Crystal  Space group  System  Method  Atomic volume [Å³/atom]  observed
InLiH2F2  R3m  -  PBE+D3(BJ)  11  -
3R-molybdenum(IV) sulfide  R3m, rhombohedral  at 1 GPa  MACE-MPA-0+D3(BJ) (machine-learned potential)  17  MoS2 (R3m) at ambient pressure: volume = 17.68 Å³/atom (diffraction)
ZrTi7N8  P2/m, monoclinic  ε_[001] = +2.4%, uniaxial  GFN1-xTB (tight binding)  9  -
W2MoReSe8  Pm, monoclinic  -  PBE+D3(BJ)  20  -